Simulation summary

crystal	symmetry	experiment	method	result
Zn₃N₂	R3̄c, #167	Zn3N2 (cubic anti-bixbyite, Ia-3): optical gap = 1.35 eV (film, optical transmittance and reflectance)	HSE	theoretical minimum direct band gap 1.038 eV
Sn4ZnSe2Te3	R3m	-	GGA-PBEsol	formation energy from the elements -0.3 eV per atom